Calculated properties

B1 NaBr (P = 4 GPa) was studied in GW (G₀W₀@PBE), where its calculated direct band gap equals 6.856 eV. In the lab, NaBr (Fm-3m) at ambient pressure shows a band gap of 7.7 eV (single crystal).

An ultrathin sheet of ZrS₂ (-1.5% uniaxial strain along the shortest lattice vector) was studied in SCAN, where its calculated direct band gap equals 1.951 eV.

Within LDA, epsilon-FeSi (space group P213) (remark: doubtful: the gap is so narrow that the bands may be crossed or inverted) is found to have a calculated direct band gap of 0.150 eV. When FeSi (P213) is measured, the smallest direct gap is 0.08 eV (single crystal, 4.2 K, infrared reflectivity and THz spectroscopy).

Ga₂InAs₃ (space group P3m1) was studied in HSEsol, where its calculated direct band gap equals 0.610 eV.

Within BLYP, CsAuAgCl3 (space group Ama2) is found to have a calculated direct band gap of 1.996 eV.

Al₃InN₄ (space group P3m1) was studied in GW (G₀W₀@PBE), where its calculated direct band gap equals 2.404 eV.

Within GLLB-SC, Sn₂TiHfS₈ (space group C2/m) is found to have a calculated direct band gap of 0.924 eV.

Within HSE06, VCaAsO₆ (space group Cm) (biaxially strained by +1% in the (001) plane) is found to have a calculated direct band gap of 3.924 eV.

Ga₂PAs (space group Pmn2₁) was studied in PBEsol+D3(BJ), where its calculated direct band gap equals 1.151 eV. In the lab, GaP0.5As0.5 (alloy, F-43m) shows a smallest direct gap of 2.04 eV (polycrystal, 1e+17 carriers per cm³, 300 K, electroreflectance).

wurtzite GaN (space group P6₃mc) (P = 9 GPa) was studied in GW (G₀W₀@PBE), where its calculated direct band gap equals 3.234 eV. In the lab, GaN (wurtzite, P63mc) at ambient pressure shows a band gap of 3.4 eV (at Γ).

Within HSE06@PBE, Li2CdSiO4 (space group C2/m) (+2.4% biaxial strain in the (001) plane, other dimensions held) is found to have a calculated direct band gap of 4.098 eV.

ZrHfSr₂O₆ (space group Fm3̄m) was studied in HSE06@PBE, where its calculated direct band gap equals 5.393 eV.

HfO₂ (space group P6₄22) (P = 1 GPa) was studied in r2SCAN (remark: doubtful: the cell's symmetry or starting geometry may have kept it from a lower structure), where its calculated direct band gap equals 5.042 eV. When HfO2 (monoclinic, P21/c) at ambient pressure is measured, the smallest direct gap is 5.61 eV (powder, 300 K, diffuse reflectance).

InScN₂ (space group R3̄m) (biaxially strained by -2% in the (0001) plane) was studied in r2SCANh, where its calculated direct band gap equals 3.579 eV.

Within HSEsol, β-SiC is found to have a calculated direct band gap of 5.701 eV. In the lab, it shows a smallest direct gap of 6.0 eV (cubic, 300 K).

Within PBE0, AlTlSb₂ (space group P4̄m2) (sheared by +1.5% between the [100] and [001] axes) (remark: doubtful: the k-mesh, or the interpolation on it, may be too coarse) is found to have a calculated direct band gap of 0.905 eV.

GeTiO₃ (space group R3̄) (biaxially strained by -1% in the (0001) plane) was studied in LDA, where its calculated direct band gap equals 1.532 eV.

Within PBEsol, AlScN₂ (space group P3m1) (biaxially strained by -3% in the (0001) plane) is found to have a calculated direct band gap of 2.845 eV.

Within HSE06, cubic perovskite CaHfO3 (space group Pm-3m) is found to have a calculated direct band gap of 5.720 eV.

AlInPAs (space group Pmm2) was studied in PBE0@PBE, where its calculated direct band gap equals 2.189 eV.

GaInN₂ (space group R3m) (P = 1 GPa) was studied in HSE06@PBE, where its calculated direct band gap equals 1.203 eV. In experiments on In0.5Ga0.5N (alloy, wurtzite, P63mc), the band gap is 1.75 eV (film, 295 K, optical absorption).

Within HSEsol, BiOBr (space group Pnma) (biaxially strained by +2.25% in the (001) plane) is found to have a calculated direct band gap of 3.765 eV. Experiment gives unstrained BiOBr (P4/nmm) a smallest direct gap of 3.0 eV (293 K, optical absorption).

MgS (space group P6₃mc) was studied in r2SCAN+D3(BJ)-ATM, where its calculated direct band gap equals 4.210 eV.

Pb₂SeTe (space group R3m) was studied in PBEsol, where its calculated direct band gap equals 1.073 eV. Experiment gives PbSe0.5Te0.5 (alloy, Fm-3m) a band gap of 0.3 eV (300 K, optical gap).

Within GW (G₀W₀@PBE), wurtzite LiF (+2% biaxial strain parallel to (0001), zero out-of-plane strain) is found to have a calculated direct band gap of 11.74 eV. In experiments on unstrained LiF (Fm-3m), the band gap is 13.7 eV (single crystal, direct).

Within PBEsol, AlIn₃P₂As₂ (space group Cm) (+2% biaxial strain parallel to (001), zero out-of-plane strain) is found to have a calculated direct band gap of 0.320 eV.

alpha-quartz SiO₂ (+1.5% biaxial strain parallel to (0001), zero out-of-plane strain) was studied in HSE06+D3(BJ), where its calculated direct band gap equals 7.656 eV. As measured, unstrained SiO2 (P42/mnm) has an optical gap of 8.75 eV (single crystal, 290 K, optical absorption threshold).

AlGa₃B₂N₆ (space group Amm2) (P = 0.5 GPa) was studied in HSE06@PBE, where its calculated direct band gap equals 3.330 eV.

WMoO6 (space group Pmm2) (+3% uniaxial strain along [100]) was studied in HSE06@PBE, where its calculated direct band gap equals 2.357 eV.

cubic SrZrO3 (space group Pm-3m) was studied in PBE, where its calculated direct band gap equals 3.564 eV.

Within PBE0@PBE, defect chalcopyrite Ga₂HgSe₄ (biaxially strained by +1% in the (001) plane) is found to have a calculated direct band gap of 2.421 eV. As measured, unstrained Ga2HgSe4 (thiogallate, I-4) has a smallest direct gap of 1.95 eV (300 K, optical).

Within PBE0, In4O4SeS (space group P-6m2) (-0.5% biaxial strain in the (0001) plane) is found to have a calculated direct band gap of 0.582 eV.